Ti4Ta4TeSe3 (space group I4mm) by r2SCAN+rVV10+SOC -> volume 19.3 Å³ per atom
neptunium dodecaboride (NpB12) (space group Fm-3m) by LDA -> magnetic moment 0.22 μB per atom
Ca4P2BrI (space group R-3m) by r2SCAN+rVV10 -> formation energy -1.80 eV per atom
ordered GaSe0.5S0.5 (space group P-6m2) by GW (G0W0 from PBEsol) -> calculated smallest direct gap 2.171 eV
Ir3Pt4 (space group Imm2) by GGA-PBEsol -> volume 14.6 Å³ per atom
CoCu5Pd3 (space group Imm2) by r²SCAN -> density of states within about 0.2 eV of the Fermi level 0.431 states/eV per atom, spin polarisation near the Fermi level -29.05 %, largest spin moment on one atom 2.166 μB
Sn2SBr2 (space group R-3m) by HSE06 -> calculated smallest direct gap 1.251 eV
HfZr2PdNi3As4 (space group Pm) by SevenNet-l3i5 (machine-learned potential) (remark: without LO-TO splitting) -> highest zone-center phonon 251 cm⁻¹
Ta5WMn4 (space group P4/mmm), at 6 GPa by HISS -> calculated band gap 0.00 eV
LaPtAl (space group C2/m) by GGA-PBEsol -> formation energy -0.92 eV per atom
D022 VPt3, (001) plane strained biaxially by +1.2% by GGA-PBEsol -> volume 14.5 Å³ per atom; vs expt.: unstrained VPt3 (I4/mmm): volume 14.36 Å³/atom (diffraction)
MoSSe (space group Pm) by GFN1-xTB (tight binding) (remark: doubtful: it relaxed to a cell whose proportions differ from the given one's by over 8%) -> electron effective mass 0.87 electron masses